First-principles data

| Crystal | Symmetry | measured | Functional | Result |
|---|---|---|---|---|
| tetragonal Ti2CN | P4/mmm, tetragonal | - | DFT-PBE | density of electronic states g(E) within roughly 0.2 eV on either side of the Fermi level 0.308 states/eV per atom; mean Fermi velocity ⟨vF⟩ 6.090 10⁵ m/s |
| zincite (zinc oxide) | - | volume 11.90 Å³/atom (298 K, diffraction) | DFT-PBE | mean atomic volume 12 Å³ per atom |